First-principles data

At the PET-OMAD-S (machine-learned potential) level, Ag1 Sn4 [Ccce, no. 68] shows a mean atomic volume of 24.8 Å^3/atom.
At the DFT-PBEsol level, Ba1 Co2 P4 [I4/mmm, no. 139] shows a mean atomic volume of 16.8 Å^3/atom.
According to PET-MAD-S 1.6 (machine-learned potential), BaLaSi2 [Cmcm] has a mean atomic volume of 29.1 Å^3/atom.
According to r2SCAN+D3(BJ), P1 Sb1 [P-1, no. 2] has a mean atomic volume of 25.4 Å^3/atom.
According to DFT (r2SCAN), Hg4Pd5 [I4/mmm] has a mean atomic volume of 17.7 Å^3/atom.
At the rVV10 level, ordered NiBr₁.₅Cl₀.₅ [P1, no. 1] shows a mean atomic volume of 23.4 Å^3/atom.
At the PET-OMAD-S (machine-learned potential) level, Ge2 In1 La6 [P-62m, no. 189] shows a mean atomic volume of 29.5 Å^3/atom.
According to DFT (r2SCAN), V2TiMoO8 [Cmm2] has a mean atomic volume of 10.4 Å^3/atom.
At the rMS-RPBEl level, Au1 Hf4 Ir1 Si4 [P4/m, no. 83] shows a mean atomic volume of 16.4 Å^3/atom.
At the DFT (r2SCAN) level, Cu1 Nb1 O3 [R-3, no. 148] shows a mean atomic volume of 11.4 Å^3/atom. Experiment gives Cu1 Nb1 O3 (C2/m) a volume of 13.54 Å³/atom (diffraction).
According to DFT-PBEsol, Li2 Na2 O3 S1 Zr1 [Cm, no. 8] has a mean atomic volume of 13.3 Å^3/atom.
At the SevenNet-0+D3(BJ) (machine-learned potential) level, PbMnBr4 [P2/m] shows a mean atomic volume of 30.8 Å^3/atom.
At the DFT (r2SCAN) level, Ir1 Re3 Ta4 [Pmmm, no. 47] shows a mean atomic volume of 16.2 Å^3/atom.
At the DFT-PBEsol level, ordered GaAs₀.₅Sb₀.₅ [Pmn2₁, no. 31] shows a mean atomic volume of 25.5 Å^3/atom.
According to DFT-PBEsol, Au1 Ga1 [P6₃/mmc, no. 194] has a mean atomic volume of 18.4 Å^3/atom. In the lab, Au1 Ga1 (Pnma) shows a volume of 17.14 Å³/atom (diffraction).
At the DFT (LDA) level, Cl1 I3 Mo1 O1 [Cm, no. 8] shows a mean atomic volume of 25.5 Å^3/atom.